Calculated properties

## CoSb6Te2 (P-62m), at 1 GPa
MACE-MPA-0 (machine-learned potential) results
V/N: 27 A^3/atom

## Ti2VTa2C5 (R-3m), +1.5% biaxial strain parallel to (0001)
PET-MAD-S 1.6 (machine-learned potential) results
V/N: 11 A^3/atom

## ordered W0.25Mo0.75Se0.75Te1.25 (Pm), -3% biaxial strain parallel to (001)
PBE+D3(BJ) results
V/N: 22 A^3/atom

## ordered Cd0.5Zn0.5S0.5Se0.5 (P3m1), at 4 GPa
GGA-PBEsol results
V/N: 22 A^3/atom

## ordered Ca3AsCl1.5Br1.5 (Pmmm), -4.5% biaxial strain parallel to (001)
PET-OMat-S+D3(BJ) (machine-learned potential) results
V/N: 26 A^3/atom

## ordered Ta0.5Nb0.5N (Pmma)
GGA-PBE results
V/N: 11 A^3/atom

## SiC (P-6m2), under uniaxial strain of -1% in the [1-100] direction
GFN1-xTB (tight binding) results
V/N: 16 A^3/atom
experiment: unstrained SiC (R3m): volume 10.35 Å³/atom (diffraction)

## Hf2ZrO6 (Immm), at 3 GPa
GGA-PBEsol results
V/N: 11 A^3/atom

## GeZrO3 (Amm2)
r²SCAN results
V/N: 14 A^3/atom

## TiPt7Si5Ge3 (Pm), +2.25% uniaxial strain along [100]
PET-OMat-S (machine-learned potential) results
V/N: 16 A^3/atom

## PTaC2 (P3m1)
GGA-PBE results
V/N: 15 A^3/atom

## Si2CGe (P-4m2), +1% uniaxial strain along [110]
GFN1-xTB (tight binding) results
V/N: 16 A^3/atom

## ordered Si0.5Sn0.5 (Fm-3m)
optB88-vdW results
V/N: 24 A^3/atom

## Ta3Mo3N4 (P4mm)
GGA-PBE results
V/N: 12 A^3/atom

## ordered HgS0.5Se0.25Te0.25 (P1), P1 atomic arrangement with 50% mixed pairs
GGA-PBEsol results
V/N: 29 A^3/atom

## GaSn4 (Ccce)
PET-MAD-S 1.6 (machine-learned potential) results
remark: doubtful: it relaxed to a cell whose proportions differ from the given one's by over 8%
V/N: 27 A^3/atom